First-principles data

HSE06+D3(BJ) gives Ag2MgHgAs2S6 (P1, No. 1) ([100] axis strained uniaxially by -1.5%) a calculated direct band gap of 2.556 eV.
When CdO (Fm-3m) is measured, the volume is 12.95 Å³/atom (diffraction). optB88-vdW gives monteponite (CdO) a volume of 13.5 Å^3/atom.
revPBE+D3(BJ) gives SnGe2Si3N8 (C2, No. 5) an electron effective mass of 0.31 m₀.
PBEsol predicts that HfNbN2 (P4/mmm, No. 123) (remark: without LO-TO splitting) has a top zone-centre optical mode of 521 1/cm.
PET-OMat-S (machine-learned potential) predicts that ordered AlP0.5Sb0.5 (P3m1, No. 156) (remark: without LO-TO splitting) has a top zone-centre optical mode of 395 1/cm.
PBE gives ordered WS0.5Se1.5 (P2/m, No. 10) (biaxially strained by +2% in the (001) plane) a calculated band gap of 0.76 eV.
PET-OMat-S (machine-learned potential) gives GeSe2 (I-42d, No. 122) ([001] axis strained uniaxially by +4.5%) (remark: without LO-TO splitting) a top zone-centre optical mode of 277 1/cm.
PBEsol gives RuVO4 (Cmmm, No. 65) (biaxially strained by -1% in the (001) plane) a volume of 9.8 Å^3/atom.